{"compound": "B33 HfPt", "space_group": "Cmcm", "method": "r2SCAN meta-GGA", "cohesive energy E_coh [eV per atom]": 7.24}
{"compound": "AuIn2", "space_group": "Fm-3m, no. 225", "method": "DFT (PBEsol)", "a-axis lattice constant [Å]": 6.539, "measured": "a = 6.487 Å (4.2 K)"}
{"compound": "Ti2GeC MAX phase", "space_group": "P63/mmc", "method": "r2SCANh", "Debye temperature TD [K]": 634, "measured": "Debye temperature 728 K (211 MAX phase, from elastic constants)"}
{"compound": "K2O2", "space_group": "Cmce, no. 64", "method": "DFT-LDA", "volume [Å³/atom]": 17.3, "measured": "volume 19.10 Å³/atom (diffraction)"}
{"compound": "double perovskite Cs2NaFeCl6", "space_group": "Fm-3m", "method": "r2SCAN+rVV10", "cohesive energy E_coh [eV per atom]": 3.47}
{"compound": "Ni2MnIn", "space_group": "Fm-3m", "method": "HSEsol", "net magnetization [Bohr magnetons per atom]": 1.50, "measured": "saturation moment per atom 1.11 μB (L2_1)"}
{"compound": "FeAl2O4 spinel", "method": "PBE+U", "remark": "in its own antiferromagnetic order", "net magnetization [Bohr magnetons per atom]": 0.00}
{"compound": "LiH", "space_group": "Fm-3m", "method": "HSE06+D3", "Debye temperature TD [K]": 1308, "measured": "Debye temperature 936 K (0 to 298 K, calorimetric, average over temperature range)"}
{"compound": "SrCd2Sb2", "space_group": "P-3m1, no. 164", "system": "geometry: r2SCAN-rVV10", "method": "B3LYP", "calculated energy band gap [eV]": 0.87}
{"compound": "MgCr2O4", "space_group": "Fd-3m, no. 227", "method": "vdW-DF-cx", "E_f [eV per atom]": -2.31, "measured": "formation enthalpy -1783.6 kJ/mol (picrochromite, 298.15 K)"}
{"compound": "lacunar spinel GaNb4S8", "method": "HSE06 hybrid DFT", "a-axis lattice constant [Å]": 9.986, "measured": "a = 10.02 Å (X-ray diffraction)"}
{"compound": "CaGa2O4", "space_group": "Pna21", "method": "BLYP", "calculated energy band gap [eV]": 2.94}
{"compound": "EuSe2", "space_group": "I4/mcm, no. 140", "method": "vdW-DF2", "spin moment of europium [Bohr magnetons]": 6.76}
{"compound": "CsCuZrS3", "space_group": "Cmcm", "method": "r2SCAN meta-GGA", "volume [Å³/atom]": 24.1}
{"compound": "Co3Al2Si3O12 garnet", "method": "optB86b-vdW", "elastic tensor component C33 [GPa]": 298, "elastic tensor component C44 [GPa]": 85.7, "elastic tensor component C66 [GPa]": 85.7}
{"compound": "CeCu2Si2", "space_group": "I4/mmm, no. 139", "method": "RPBE", "incompressibility [GPa]": 104, "measured": "bulk modulus 110 GPa"}
{"compound": "TbFeO3", "space_group": "Pnma", "method": "PBE+U", "static k value": 28.9, "measured": "static permittivity 20.5 (orthorhombic perovskite, single crystal, along a, 300 K, infrared reflectivity fit)"}
{"compound": "CeRu2Si2", "space_group": "I4/mmm, no. 139", "method": "vdW-DF2", "net magnetization [Bohr magnetons per atom]": 0.19}
{"compound": "CsCl-type GdRh", "method": "r2SCAN meta-GGA", "spin moment of gadolinium [Bohr magnetons]": 7.10, "spin moment of rhodium [Bohr magnetons]": 0.38}
{"compound": "rutile MgF2", "space_group": "P42/mnm", "system": "on the r2SCAN structure", "method": "r2SCAN0", "calculated energy band gap [eV]": 10.81, "measured": "band gap 12.4 eV (reflectance)"}
{"compound": "scheelite-type PbWO4", "space_group": "I41/a", "method": "LAK", "elastic tensor component C33 [GPa]": 101, "elastic tensor component C44 [GPa]": 26.5, "elastic tensor component C66 [GPa]": 40.2}
{"compound": "Zr2Ga", "space_group": "I4/mcm", "method": "r2SCAN meta-GGA", "volume [Å³/atom]": 20.4, "measured": "volume 20.39 Å³/atom (diffraction)"}
{"compound": "Pb4(BO3)2(SO4)", "space_group": "P2_1/c, no. 14", "method": "HSE06+D3", "calculated Eg^dir [eV]": 4.40, "measured": "band gap 4.03 eV (monoclinic)"}
{"compound": "β-Ge3N4", "space_group": "P6_3/m, no. 176", "method": "AM05", "a-axis lattice constant [Å]": 8.052, "length of lattice vector c [Å]": 3.081, "measured": "a = 8.032, c = 3.078 Å (β)"}